{"compound": "Sn4S3Se5", "space_group": "Cm", "system": "+2% biaxial strain in the (100) plane, other dimensions held", "method": "r2SCAN+D3(BJ)-ATM", "computed smallest direct gap [eV]": 0.907}
{"compound": "TaVO5", "space_group": "I4mm", "method": "PBE", "computed smallest direct gap [eV]": 0.199}
{"compound": "PbTi2SnO6", "space_group": "P4mm", "system": "+1.5% biaxial strain in the (110) plane, other dimensions held", "method": "HSEsol", "computed smallest direct gap [eV]": 2.990}
{"compound": "rutile SnO2", "space_group": "P42/mnm", "measured": "band gap = 3.8 eV (rutile, powder, UV-vis-NIR diffuse reflectance)", "method": "r2SCAN", "computed smallest direct gap [eV]": 1.719}
{"compound": "Ba2ZrSnO6", "space_group": "P4/mmm", "measured": "BaZr0.5Sn0.5O3 (alloy, Pm-3m): band gap = 4.2 eV (UV-vis diffuse reflectance at room temperature)", "method": "HSE06@PBE", "computed smallest direct gap [eV]": 4.276}
{"compound": "InGaSe2", "system": "sheet", "method": "HSE06@PBE", "computed smallest direct gap [eV]": 2.682}
{"compound": "vacancy-ordered double perovskite Rb2SnBr6", "space_group": "Fm-3m", "system": "at 3 GPa", "method": "PBEsol", "computed smallest direct gap [eV]": 0.729}
{"compound": "TlGaSSe", "system": "2D sheet", "method": "PBE", "computed smallest direct gap [eV]": 1.201}